Computed values

With hybrid DFT (HSE06), we obtain for Be$_{3}$HgS$_{4}$ [P$\bar{4}$3m, #215] (using the Be$_{3}$HgSe$_{4}$ cell parameters) a theoretical band-gap energy of 3.00 eV.
With hybrid DFT (HSE06), we obtain for sodium orthotantalate [I$\bar{4}$2m, #121] an enthalpy of formation of -2.33 eV per atom.
With DFT (LDA), we obtain for SrGeF [R$\bar{3}$m, #166] a lowest optical phonon frequency at Γ (imaginary shown as negative) of 93.84 cm^-1.
With HSE06+D3(BJ), we obtain for SnI$_{2}$O$_{3}$S$_{2}$ [P3$_{1}$21, #152] a theoretical band-gap energy of 1.80 eV.
With DFT (LDA), we obtain for NiSi [C2/m] a mean atomic volume of 11.5 Å3/atom. Experimentally, NiSi (Pnma) has a volume of 12.10 Å³/atom (diffraction).
Calculations on Ir$_{4}$Pt$_{5}$ [I4/mmm, #139] with PET-OMat-S (machine-learned potential) yield a G$_{VRH}$ of 100.5 GPa, an aggregate Young's modulus Y (VRH) of 267.6 GPa, a single-crystal elastic constant C11 of 392.2 GPa, a single-crystal elastic constant C12 of 191.9 GPa, a single-crystal elastic constant C13 of 211.8 GPa and a single-crystal elastic constant C33 of 374.3 GPa.
Calculations on a nanosheet of ScSbSe$_{3}$ (under an in-plane biaxial strain of -0.8%) with LAK yield a directional harmonic mean hole mass ⟨1/m$_{h}$*⟩⁻¹ of 0.454 m_e, a strain energy E$_{s}$ of 1.300 meV/atom and an average in-plane stress σ$_{2D}$ (+ tensile, − compressive) of -0.828 N/m.
With HSE06+D3(BJ), we obtain for C18H12CuS12 [P-1] (+1.5% biaxial strain in the (010) plane) a DOS near E$_{F}$ (about ±0.4 eV) of 0.109 states/eV per atom, a strain energy E$_{s}$ of 0.583 meV/atom and a mean in-plane stress σ$_{∥}$ (positive = tensile) of 0.501 GPa.